Simulation summary

Crystal & Symmetry & System & Method & Remark & Net moment [μB per atom] & measured \\
\hline
L12 Fe$_{3}$Pt & Pm$\bar{3}$m & - & DFT-r2SCAN & - & 2.29 & saturation moment per atom 2.15 μB \\
Pt$_{2}$Fe$_{5}$Pd$_{3}$ & P2/m & - & DFT-HSE06 & - & 1.86 & - \\
Ca2Co3P & R-3m & - & DFT-PBEsol & - & 0.20 & - \\
C$_{8}$H$_{12}$Cl$_{4}$N$_{4}$O$_{2}$V$_{2}$ & P$\bar{1}$ & at 2 GPa & SCAN+rVV10 & - & 0.06 & - \\
NbRuCo$_{4}$ & F$\bar{4}$3m & +1.5% biaxial strain in the (111) plane & DFT-PBEsol & - & 0.99 & - \\
FeNi$_{5}$ & P4/mmm & +2% biaxial strain in the (001) plane & DFT-r2SCAN & - & 1.06 & - \\
NbVI$_{6}$ & P$\bar{3}$1m & +1.5% uniaxial strain along [11-20] & DFT (LDA) & - & 0.36 & - \\
Fe$_{7}$Cr$_{6}$ & R$\bar{3}$m & +1% biaxial strain in the (0001) plane & DFT-PBEsol & doubtful & 0.26 & - \\
Co$_{4}$Al$_{3}$Ge & Pmmm & -3% uniaxial strain along [001] & TASK & - & 0.21 & - \\
Cr$_{2}$AuSe$_{4}$ & Fd$\bar{3}$m & spins parallel & DFT-HSE06 & - & 0.79 & - \\
Fe3Co2Ni5 & P3m1 & - & MVS & - & 1.53 & - \\
W2VS5Te & P3m1 & on the lattice of W2ZrS5Te & r2SCAN+D3(BJ) & - & 0.12 & - \\